Computed values

[DFT-PBEsol] cubic NaRb3Br4 (Pm-3m): mean electron mass = 0.39 electron masses
[DFT-r2SCAN] hexagonal SiSn (P-6m2): volume = 27.1 Å³ per atom
[DFT (LDA)] In3As2Sb (I-4m2): calculated band gap = 0.00 eV
[DFT-PBE] cubic In3BP4 (P-43m) (remark: doubtful): hole mass (harmonic mean over directions) = 0.504 m_e
[DFT (LDA)] orthorhombic GaSc2YN4 (Cmmm), on the lattice of YSc2InN4: calculated smallest direct gap = 0.487 eV
[RPBE] tetragonal Sn3In (I4/mmm) (remark: doubtful: it includes the strain energy of another functional's geometry): energy of mixing from In and Sn in the I4/mmm structure = 0.227 meV/atom
[MACE-MPA-0 (machine-learned potential)] ZnSe: volume = 23.7 Å³ per atom [experimental value: volume = 22.55 Å³/atom (diffraction)]
[HSE06@PBE] rhombohedral Ba2AsCl (R-3m), on the lattice of Ba2PCl: calculated band gap = 1.58 eV
[DFT-PBEsol] Ge, +1.5% biaxial strain in the (001) plane: bulk modulus = 62 GPa [experimental value: unstrained Ge (diamond, Fd-3m): bulk modulus = 75 GPa (single crystal, adiabatic)]
[PBE0@PBE] CdCS3 (R-3c): calculated smallest direct gap = 3.034 eV
[DFT-PBE] LaAg (Pm-3m): density of states within about 0.2 eV of the Fermi level = 1.114 states/eV per atom, mean Fermi velocity = 4.365 10⁵ m/s
[PET-OMat-S (machine-learned potential)] trigonal Ag2BaS2 (P-3m1): energy of formation = -0.87 eV per atom
[DFT-r2SCAN] HfTaCN (P3m1): resistivity times mean free path, ρλ (in the basal plane) = 33.12 10⁻¹⁶ Ω m², resistivity times mean free path, ρλ (along c) = 14.28 10⁻¹⁶ Ω m²
[optB88-vdW] Hf2CuAl (Fm-3m) (remark: doubtful): density of states within about 0.2 eV of the Fermi level = 0.386 states/eV per atom
[DFT-PBE] hexagonal ScC2 (P6/mmm): energy of formation = 0.35 eV per atom
[HSE06@PBE] Li2CaSiO4 (I-42m): calculated band gap = 7.24 eV
[DFT-PBEsol] fluorite-type LuH2 (Fm-3m): lattice constant a = 4.958 Å, density = 9.647 g/cm³, mean distance to the nearest neighbour = 2.147 Å [experimental value: a = 5.033 Å (diffraction), density = 9.22 g/cm³ (fluorite)]
[DFT-PBEsol] Cr (Im-3m): volume = 11.1 Å³ per atom [experimental value: volume = 11.99 Å³/atom (diffraction)]
[DFT-PBEsol] ZnO, +1% biaxial strain in the (0001) plane, other dimensions held: mean distance to the nearest neighbour = 1.983 Å, shortest distance from Zn to its first shell of neighbours = 1.983 Å, longest distance from Zn to its first shell of neighbours = 1.990 Å
[DFT-r2SCAN] rock-salt MgSe (Fm-3m): volume = 20.5 Å³ per atom
[PET-OMat-S (machine-learned potential)] inverse perovskite BaLiF3: mean lattice thermal conductivity at 300 K = 2.204 W/(m K), mean lattice thermal conductivity at 300 K with a single isotope of each element = 2.213 W/(m K)
[DFT-r2SCAN] tetragonal Zr3HfN4 (I4/mmm): elastic constant C33 = 565.9 GPa, elastic constant C44 = 127.0 GPa, Poisson's ratio (Hill average) = 0.250, longitudinal speed of sound in a polycrystal = 7.393 km/s, transverse speed of sound in a polycrystal = 4.269 km/s, elastic Debye temperature = 617.3 K
[DFT-r2SCAN] diamond (C), at 15 GPa: calculated band gap = 4.40 eV [experimental value: C (diamond, Fd-3m) at ambient pressure: band gap = 5.4 eV (0 K)]
[DFT-PBEsol] beta-Pd3Mg (Pm-3m) (remark: without LO-TO splitting): top optical phonon = 267 cm⁻¹